Compound  Symmetry  System  Functional  Remark  Result  experiment
α-Li2IrO3  C2/m  -  PBEsol, at 300 K with vibrations, on the crystal relaxed again in that  -  average volume per atom 9.1 Å³/atom  -
cubic Laves phase NbCr2  -  -  BLYP  -  lattice constant a 7.019 Å  a = 6.99 Å (MgCu2 type)
YbAgGe  #189  -  revPBE  -  formation energy per atom -0.47 eV atom⁻¹  -
face-centered cubic palladium  -  -  HSEsol  -  magnetization M 0.48 μB per atom  -
indium sesquitelluride  #44  -  DFT-r2SCAN  -  formation energy per atom -0.45 eV atom⁻¹  In2Te3 (ZnS type, F-43m): formation enthalpy = -199 kJ/mol (298 K)
rock-salt RbCl  Fm-3m  -  r2SCAN0  -  zone-centre transverse optical phonon frequency 118 cm^-1  zone-centre TO phonon = 116 cm⁻¹ (infrared reflectivity oscillator fit)
EuZn2P2  #164  -  HSEsol  -  average volume per atom 19.6 Å³/atom  -
elemental tantalum  #229  -  PBE+D3  -  P-wave velocity 4.22 km/s; transverse elastic wave velocity 2.05 km/s; characteristic Debye temperature Θ 263 K  longitudinal speed of sound = 4.113 km/s (298 K, quasi-isotropic), transverse speed of sound = 2.09 km/s (polycrystal), Debye temperature = 245 K (representative value)
rock-salt CaO  Fm-3m  on the r2SCAN structure  G0W0 and the Bethe-Salpeter equation, for the lowest exciton, which may be dark or indirect  estimated for the indirect exciton, with the direct one at 6.37 eV  theoretical optical gap E_opt 5.92 eV  band gap = 7.0 eV
KCu3S2  #12  -  rev-vdW-DF2  -  average volume per atom 17.7 Å³/atom  volume = 18.23 Å³/atom (diffraction)
α-caesium chloride  #221  -  SCAN  -  average volume per atom 34.9 Å³/atom  volume = 34.84 Å³/atom (diffraction)
211 MAX phase vanadium aluminium carbide  -  r²SCAN-relaxed geometry  RPA  -  B_0 168 GPa  bulk modulus = 201 GPa (powder, synchrotron X-ray diffraction in diamond-anvil cell)
NaCl-type cerium(III) nitride  -  -  DFT-PBEsol  -  average volume per atom 15.5 Å³/atom  volume = 15.73 Å³/atom (diffraction)
WCl6  R-3  -  r2SCAN+D4  -  average volume per atom 26.0 Å³/atom  volume = 25.50 Å³/atom (diffraction)
TlHgCl3  Pnma  on the r2SCAN+rVV10 structure  LC-ωPBE  -  theoretical minimum direct band gap 8.40 eV  band gap = 2.74 eV (single crystal, 292 K, optical absorption edge)
thallium tetrathiophosphate  #62  -  DFT-r2SCAN  -  cohesive energy 3.19 eV atom⁻¹  -
tellurium(IV) chloride  #15  -  DFT-PBE  it relaxed far from the starting structure  lattice constant a 18.895 Å; unit-cell parameter b 10.807 Å; lattice parameter c 17.210 Å; angle β between lattice vectors a and c 115.41 °  -
trinickel phosphide  #82  -  revTPSS  -  lattice constant a 8.816 Å; lattice parameter c 4.314 Å  a = 8.95, c = 4.39 Å (Ni3P type)
Na3MoO4Cl  P4/nmm  on the r2SCAN structure  DD-r2SCANH with spin-orbit coupling  -  theoretical minimum direct band gap 8.22 eV  -
rubidium chlorate  #160  -  rev-vdW-DF2  without LO-TO splitting  highest Γ-point phonon frequency 877 cm^-1  -
YB6  Pm-3m  -  PBE0  -  elastic constant C33 485 GPa; elastic constant C44 28.9 GPa; elastic constant C66 28.9 GPa  -
thulium(III) phosphate  #141  -  RPBE  -  elastic constant C33 346 GPa; elastic constant C44 70.9 GPa; elastic constant C66 22.2 GPa  C44 = 67 GPa (zircon, earlier measurement), C66 = 16 GPa (zircon, earlier measurement)
zircon gadolinium orthovanadate  -  -  vdW-DF-cx  in its own antiferromagnetic order  magnetization M 0.00 μB per atom  -
iron monoaluminide  #221  -  DFT-HSE06  in its own antiferromagnetic order  magnetization M 0.00 μB per atom  -
vanadyl molybdate  #85  -  LAK  in its own antiferromagnetic order  magnetization M 0.00 μB per atom  -
manganese thiophosphate  #12  -  revTPSS  it relaxed far from the starting structure  lattice constant a 6.026 Å; unit-cell parameter b 10.437 Å; lattice parameter c 8.403 Å; angle β between lattice vectors a and c 105.39 °  a = 6.083, b = 10.534, c = 6.801 Å (powder XRD refinement, on the paper's own axes)
otavite (CdCO3)  R-3c  -  PET-OMat (a learned potential that was trained on PBE), at its own relaxed structure and not DFT's  -  formation energy per atom -1.34 eV atom⁻¹  formation enthalpy = -750.6 kJ/mol
AlB2-type hafnium diboride  -  -  PBE+D3  -  elastic constant C33 466 GPa; elastic constant C44 278 GPa; elastic constant C66 280 GPa  -
niobium(V) bromide  #2  using the r2SCAN-rVV10 relaxed structure  TASK  -  theoretical VBM–CBM gap 2.11 eV  NbBr5 (phase not stated): band gap = 2.0 eV
MAX-phase Ti2GaN  -  -  rev-vdW-DF2  -  formation energy per atom -1.31 eV atom⁻¹  -
α-titanium  #194  -  optB88-vdW  -  elastic constant C33 189 GPa; elastic constant C44 39.9 GPa; elastic constant C66 47.9 GPa  C33 = 181 GPa (hcp alpha, single crystal, ultrasonic), C44 = 46.7 GPa (hcp), C66 = 35.2 GPa (hexagonal, single crystal, 298 K)
L12 FePd3  -  -  DFT-r2SCAN  -  formation energy per atom -0.15 eV atom⁻¹  formation enthalpy = -63.99 kJ/mol (high-temperature direct synthesis calorimetry)